Simulation summary

SbScSe2Te [R3m] by PBE+D3(BJ) → cell length a 3.983 Å, unit-cell parameter c 28.62 Å, crystallographic density Dx 5.728 g/cm³, mean nearest-neighbour distance 2.790 Å
D019 Fe3Sn by GGA-PBE → mean density of states in a window of roughly ±0.2 eV centred on EF 0.635 states/eV per atom, spin polarization P close to the Fermi level -2.72 %, largest local spin magnetic moment μ_spin 2.338 Bohr magnetons; vs experiment: ordered moment = 2.27 μB (single crystal, for Fe, 2 K, SQUID saturation magnetisation per Fe)
scandium aluminate [I4/mcm, No. 140] by WC → effective mass of electrons 1.17 m_0
Au3In4Sn2 [P-3m1], P-3m1 order with 33% unlike pairs by GGA-PBE → mean density of states in a window of roughly ±0.2 eV centred on EF 0.355 states/eV per atom
Sn3STe2 [P-3m1, No. 164] by WC → elastic stiffness coefficient c44 51.42 GPa, Poisson's ratio (Voigt–Reuss–Hill average) 0.254, longitudinal sound speed in the polycrystalline material 3.909 km s⁻¹, transverse elastic wave velocity in the polycrystal 2.246 km s⁻¹, Debye temperature ΘD from the average sound velocity 241.8 K
cubic perovskite lanthanum aluminum oxide, +1% biaxial strain in the (001) plane, other dimensions held by LAK (remark: doubtful) → reciprocal of the direction-averaged inverse hole effective mass 0.940 m_0
BaSrTiSnO6 [Pmmm, No. 47], at 5 GPa by PET-OMat-S+D3(BJ) (machine-learned potential) → wavenumber of the lowest-lying optical phonon at the Brillouin zone centre (negative if imaginary) -199.1 cm⁻¹
Al4PAs2Sb [Cm] by GGA-PBE → effective mass of electrons 0.14 m_0
ordered Hf0.5Zr0.5Si1.5Ge0.5 [Cm, No. 8] by optB88-vdW (remark: doubtful: it includes the strain energy of another functional's geometry) → E_f -0.49 eV atom⁻¹
TiMoSi4 [Amm2, No. 38], -1.2% biaxial strain in the (100) plane by GGA-PBEsol → longest Mo–X distance (X = first-shell neighbor) 2.843 Å, out-of-plane strain normal to (100) 1.708 %
KAl4O6I [P6/mmm] by DFT-LDA (remark: without LO-TO splitting) → top zone-centre optical mode 1078 cm⁻¹
Cs2HfS3 [P2_1/m, No. 11], -2.25% uniaxial strain along [001], other dimensions held by SevenNet-l3i5 (machine-learned potential) → energy relative to the unstrained structure 2.206 meV per atom, axial stress under uniaxial loading (tensile positive) -1.050 GPa